CGe13 (I-4m2)
functional: LDA
remark: doubtful: it includes the strain energy of another functional's geometry
formation enthalpy: 0.22 eV/atom

Eu4SeTe3 (No. 166)
functional: SevenNet-0 (machine-learned potential)
single-crystal elastic constant C44: 25.43 GPa
isotropic Poisson ratio (VRH): 0.258
longitudinal sound speed in the polycrystalline material: 3.015 km s⁻¹
S-wave velocity of the polycrystalline material: 1.722 km s⁻¹
Θ_D (elastic): 175.6 K

MgZn5S2Se2Te2 (C2)
functional: r²SCAN
V/N: 24.0 Å³/atom

VCuAuAgTe4 (No. 16)
functional: PET-MAD-S 1.6 (machine-learned potential)
bulk modulus: 26 GPa

Mo3S3Se2Te (No. 8), +1.5% (001) biaxial strain, out-of-plane dimension fixed
functional: rVV10
lowest Γ-point phonon frequency excluding acoustic modes (imaginary reported as negative): 86.74 cm-1

RhPtAl2 (Pmmm)
functional: optB88-vdW
V/N: 14.4 Å³/atom

Ag2Au3Cd3 (No. 12)
functional: r²SCAN
remark: doubtful: two programs disagree under PBEsol
mean nearest-neighbour distance: 2.904 Å

InAl4PSb4 (R3m)
functional: HSE
V/N: 28.5 Å³/atom

Ge4S5O3 (No. 1)
functional: r²SCAN+rVV10
formation enthalpy: -0.87 eV/atom

InLiCs2Cl6 (No. 225), at a pressure of 1 GPa
functional: GGA-PBEsol
V/N: 25.7 Å³/atom
measured: InLiCs2Cl6 (R-3m) at ambient pressure: volume 28.02 Å³/atom (diffraction)

Sn2CdSrO6 (No. 146)
functional: GGA-PBEsol
isotropic shear modulus μ (Hill approximation): 46.55 GPa
VRH-averaged elastic modulus E: 124.4 GPa
Γ-point frequency of the computational cell's topmost phonon branch: 606.7 cm-1
mixing enthalpy with respect to R-3 CdSnO3 and R-3 SrSnO3: -2.713 meV/atom
isotropic Poisson ratio (VRH): 0.336
longitudinal sound speed in the polycrystalline material: 5.413 km s⁻¹

CdNa2GeTe2Se2 (No. 5), using the Ag2CdGeTe2Se2 cell parameters
functional: optPBE-vdW
calculated band gap: 0.74 eV

TiHfN2 (No. 164)
functional: HSE
calculated band gap: 0.00 eV

PbPdS4 (No. 12)
functional: r²SCAN+D3(BJ)
D_calc: 5.826 g cm⁻³
mean nearest-neighbour distance: 2.446 Å
lattice constant a: 10.97 Å
lattice parameter b: 3.683 Å
c-axis lattice parameter: 6.364 Å
β (conventional cell): 101.6 deg

BaPd2P2 (I4/mmm)
functional: r²SCAN
(ρλ)_c: 35.20 10⁻¹⁶ Ω m²

ScF3 (Pm-3m)
functional: PET-MAD-S 1.6 (machine-learned potential)
V/N: 16.4 Å³/atom
measured: volume 16.15 Å³/atom (300 K, diffraction)

In4AlP3Sb2 (Imm2)
functional: HISS
V/N: 27.5 Å³/atom

NiSn2Pb2 (Immm)
functional: r²SCAN
V/N: 25.8 Å³/atom

calcium selenogallate (CaGa2Se4) (No. 111)
functional: GW (G₀W₀@r²SCAN)
calculated band gap: 2.44 eV

hcp scandium
functional: r²SCAN
V/N: 24.9 Å³/atom
measured: volume 24.97 Å³/atom (diffraction)

BeMg2P2 (No. 156)
functional: GGA-PBEsol
hole eff. mass (directional harmonic avg.): 0.449 m₀
isotropic shear modulus μ (Hill approximation): 26.49 GPa
VRH-averaged elastic modulus E: 70.30 GPa
single-crystal elastic constant C11: 142.0 GPa
single-crystal elastic constant C12: 41.87 GPa
single-crystal elastic constant C13: 56.13 GPa

AgAuCuLa (No. 160)
functional: GGA-PBEsol
Θ_D (elastic): 187.7 K

Pb4AsSbBr2 (No. 10)
functional: GGA-PBEsol
lowest Γ-point phonon frequency excluding acoustic modes (imaginary reported as negative): 24.85 cm-1

AuGdF6 (No. 148)
functional: HSE
remark: doubtful: the cells may be in different spin or electronic states, so their differences needn't come from the stated change
calculated band gap: 2.63 eV

SnTiS4 (No. 17)
functional: GGA-PBEsol
electron effective mass m*: 0.65 m₀

Ag2LiSbS4 (No. 82), +1% axial strain along [110] at fixed cross-section
functional: r²SCAN
remark: without LO-TO splitting
maximum zone-center phonon frequency (no LO-TO splitting): 356 cm-1

VHfCo2 (No. 123)
functional: WC
total magnetic moment per atom: 0.76 Bohr magnetons per atom

CaY2SbN (P4/mmm)
functional: r²SCAN
formation enthalpy: -1.20 eV/atom

Al3As2Sb (No. 31)
functional: GGA-PBEsol
remark: without LO-TO splitting
maximum zone-center phonon frequency (no LO-TO splitting): 367 cm-1

AlGaZnSeTe3 (No. 1), using the ZnInAlSeTe3 cell parameters
functional: HSE12
calculated band gap: 2.49 eV

SnPt2AgSr (No. 119)
functional: r²SCAN
V/N: 22.2 Å³/atom

BaSrAgBi (F-43m), at 2 GPa
functional: GAM
V/N: 35.6 Å³/atom